Simulation summary

r2SCAN-L run on Ga₅N₂As₃ in I4̄m2 finished: calculated band gap = 0.2 eV
LDA run on HfZn₃ in Pm3̄m (remark: without LO-TO splitting) finished: top optical phonon = 200 cm⁻¹
SCAN run on L12 Pt3Sn in Pm-3m finished: volume = 16 Å³ per atom [experiment: volume 16.00 Å³/atom (diffraction)]
TM run on Ti₂ZnN in P6₃/mmc finished: volume = 13 Å³ per atom